Computed values

Compound  Symmetry  System  Method  Remark  Result  measured
La1 O3 Sc1  P3m1, trigonal  -  r2SCAN  doubtful: it includes the strain energy of another functional's geometry  enthalpy of formation -3.65 eV/atom  -
ErSmFe17  R3m  -  PBE  -  volume 13.5 Å³ per atom  -
As2 In3 P1  Imm2, orthorhombic  -  r²SCAN+rVV10  -  speed of sound (longitudinal, polycrystalline) 4.412 km/s; aggregate shear-wave velocity V_S 2.383 km/s; θ_D from elastic constants 263.2 K  -
Hf3 Nb2  P3m1, trigonal  -  PBE  -  theoretical bandgap energy 0.00 eV  -
Sn3GeO8  C2/m  +1.5% biaxial strain in the (001) plane  rigid-ion Morse (force field)  -  energy relative to the unstrained structure 5.584 meV atom⁻¹; ⟨σ_∥⟩ (tension positive) 5.209 GPa  -
Cl1 O1 V1  Pmmn, orthorhombic  -0.8% isotropic strain within the (001) plane  vdW-DF2  -  volume 17.4 Å³ per atom  unstrained Cl1 O1 V1 (Pmmn): volume = 16.44 Å³/atom (diffraction)
Bi2 Te3  -  sheet, +1% uniaxial strain along the shortest lattice vector  HSE06@PBE  -  theoretical bandgap energy 1.39 eV  -
Ag1 Al3 Na2 O6  C2/c, monoclinic  -  MACE-MPA-0 (machine-learned potential)  -  aggregate shear-wave velocity V_S 3.934 km/s; θ_D from elastic constants 601.4 K  -
Al1 In1 O3  R32, rhombohedral  +0.8% isotropic strain within the (11-20) plane  PBEsol  doubtful  directionally averaged hole effective mass (harmonic mean) 1.652 m_0  -
Nb1 O4 Ti1  I-4m2, tetragonal  -  HSE06  -  magnetization M 0.16 μB/atom  -
Ge4 Si3  R3m, rhombohedral  -2.4% isotropic strain within the (0001) plane  PBE  -  energy relative to the unstrained structure 15.04 meV atom⁻¹; ⟨σ_∥⟩ (tension positive) -4.693 GPa  -
Ga4 Pb1 Te7  P-3m1, trigonal  -  PBE+D3(BJ)  -  theoretical density 7.095 g/cm^3; mean nearest-neighbor separation 2.858 Å; lattice constant a 4.131 Å; c-axis length 21.85 Å; average distance from the Pb site to its 6 nearest neighbors 3.188 Å  -
BaCaZr2O6  P4/mmm  -  GW (G₀W₀@PBEsol)  -  theoretical direct band gap 5.183 eV  -
Ce1 Ru1 Si1  P4/nmm, tetragonal  -  PBEsol  -  volume 19.2 Å³ per atom  volume = 20.24 Å³/atom (diffraction)
S1 Te1 W1  -  sheet  PET-MAD-S 1.6+D3(BJ) (machine-learned potential)  -  lowest optical-branch frequency at the BZ center (negative for an imaginary mode) 150.4 cm-1  -
Hg1 S6 Zn5  P3m1, trigonal  -  SevenNet-0 (machine-learned potential)  -  Hill shear modulus 26.35 GPa; Young's modulus (Voigt–Reuss–Hill average) 69.74 GPa; elastic modulus C11 106.5 GPa; elastic modulus C12 47.66 GPa; elastic modulus C13 41.13 GPa; elastic modulus C33 118.5 GPa  -
La2 Ni1 O6 Sn1  P2_1/c, monoclinic  -  PBE  -  magnetization M 0.20 μB/atom  -
ZnCdCl4  -  sheet  vdW-DF  -  CBM depth below vacuum 3.88 eV  -
columbite TiO2  -  [001] axis strained by -1.5%, remaining dimensions unchanged  PBEsol  without LO-TO splitting  maximum zone-center phonon frequency (no LO-TO splitting) 819 cm-1  unstrained TiO2 (rutile, P42/mnm): highest zone-centre phonon = 826 cm⁻¹ (B2g, highest Raman-active mode)
ScCu  Pm-3m  on the lattice of ScAg  LDA  -  electronic density of states near the Fermi level (within about 0.2 eV) 0.759 states/eV per atom; average band velocity magnitude at E_F 4.491 10⁵ m/s; Hill shear modulus 30.13 GPa; Young's modulus (Voigt–Reuss–Hill average) 75.74 GPa; elastic modulus C11 88.93 GPa; elastic modulus C12 33.51 GPa  -
Mn2AlB2 MAB phase  -  +1% strain applied along the [100] axis  PBE  -  lattice constant a 2.922 Å; cell parameter along the b axis 11.02 Å; c-axis length 2.826 Å; theoretical density 5.784 g/cm^3; mean nearest-neighbor separation 2.011 Å; min. Al–1NN distance 2.274 Å  Mn2AlB2 (orthorhombic Fe2AlB2-type MAB phase, Cmmm): a = 2.918, b = 11.038, c = 2.893 Å (single crystal, on the paper's own axes)
Ni  -  -  EAM (force field)  -  volume 10.9 Å³ per atom  volume = 10.94 Å³/atom (293 K, diffraction)
Pt1 S2 Se2 Zr1  -  sheet  LDA  -  theoretical bandgap energy 0.58 eV  -
Al1 O4 Ta1  C2/m, monoclinic  -  MACE-MPA-0 (machine-learned potential)  -  enthalpy of formation -3.11 eV/atom  -